First-principles data

Crystal  Space group  System  Theory  Remark  Result  experimental value
RuGe  Pm-3m  -  DFT (PBE)  -  D_calc 10.30 g cm⁻³; average nearest-neighbor distance ⟨dNN⟩ 2.630 Å; length of lattice vector a 3.036 Å; average distance from the Ge site to its 8 nearest neighbors 2.630 Å  -
Bi2Te3-type In2Te3  R-3m  -  DFT-LDA  -  density of electronic states g(E) within roughly 0.2 eV on either side of the Fermi level 0.276 states/eV per atom  -
KLuFe6O8  R-3  -  PBE+U  -  V/N 12.3 Å3/atom  -
W2MoReS8  P-6m2  -  r2SCAN+D3(BJ)  -  length of lattice vector a 3.180 Å; cell parameter along the c axis 24.54 Å; D_calc 7.003 g cm⁻³; average nearest-neighbor distance ⟨dNN⟩ 2.400 Å; minimum distance from W to its nearest neighbors 2.408 Å; maximum first-shell W–neighbour separation r_max 2.408 Å  -
Mg2HfSiO6  R3  uniaxial [0001] strain of +2.4%  LAK  -  calculated band gap 5.61 eV  -
LuGaSn  Imma  1.5 GPa  DFT (PBE)  -  V/N 22.7 Å3/atom  -
Ni7AuIn4  P2/m  -  DFT (PBEsol)  -  V/N 13.9 Å3/atom  -
LiPbSi  P63/mmc  -  DFT-LDA  doubtful  density of electronic states g(E) within roughly 0.2 eV on either side of the Fermi level 0.369 states/eV per atom  -
BiRuO3  R3c  -  r2SCAN meta-GGA  -  density of electronic states g(E) within roughly 0.2 eV on either side of the Fermi level 0.573 states/eV per atom  -
L12 Fe3Pt  -  -  r2SCAN meta-GGA  -  density of electronic states g(E) within roughly 0.2 eV on either side of the Fermi level 0.959 states/eV per atom; mean magnitude of the group velocity on the Fermi surface 3.085 10⁵ m/s; DOS spin polarization near EF -78.79 %; maximum site-projected spin moment 3.042 μB  ordered moment = 2.7 μB (ordered fcc, for Fe)
Ruddlesden-Popper Ba2SnO4  I4/mmm  -3.6% biaxial strain in the (001) plane  CHGNet 0.3.0+D3(BJ) (machine-learned potential)  -  strain energy per atom 25.19 meV/atom; mean in-plane normal stress in the tension-positive convention -7.609 GPa  -
Lu2ScAlO6  I4/m  -  r2SCAN meta-GGA  -  V/N 11.0 Å3/atom  -
Ru4Rh  I4/mmm  -  DFT (PBEsol)  -  density of electronic states g(E) within roughly 0.2 eV on either side of the Fermi level 1.081 states/eV per atom  -
K2WO4  C2/m  +1.6% biaxial strain in the (001) plane  DFT (PBEsol)  -  calculated smallest valence-to-conduction band gap at the same k-point 4.706 eV  -
Hg4SeTe3  R3m  -  DFT (PBEsol)  -  D_calc 7.906 g cm⁻³; average nearest-neighbor distance ⟨dNN⟩ 2.760 Å; length of lattice vector a 4.548 Å; cell parameter along the c axis 44.47 Å; average distance from the Hg site to its 4 nearest neighbors 2.784 Å  -
cubic Ag2O  -  -  DFT (PBE)  -  V/N 18.6 Å3/atom  volume = 17.98 Å³/atom (diffraction)
Zr6Au2Cu  C2/m  -  SevenNet-0 (machine-learned potential)  -  V/N 20.9 Å3/atom  -
GeSi14C  P3m1  uniaxial [11-20] strain of +0.8%  DFT (PBEsol)  -  V/N 19.0 Å3/atom  -
SnSi9  I-4  -  SevenNet-0 (machine-learned potential)  -  lowest zone-center optical phonon frequency (negative if imaginary) 114.5 cm-1  -
BaSr2Ti3O9  P-3m1  -  HSE06 hybrid DFT  -  calculated band gap 3.21 eV  -
Sr3MgNb2O9  P-3m1  -  MACE-MPA-0+D3(BJ) (machine-learned potential)  -  enthalpy of formation -3.10 eV per atom  -
Ga3Al3As5Sb  P3m1  -  HSE06 hybrid DFT  -  calculated band gap 0.68 eV  -
HfTi2Mo3N6  P3m1  -  SCAN  -  density of electronic states g(E) within roughly 0.4 eV on either side of the Fermi level 0.380 states/eV per atom  -
Fe2Rh8As3P2  R-3m  -  DFT (PBE)  -  V/N 14.8 Å3/atom  -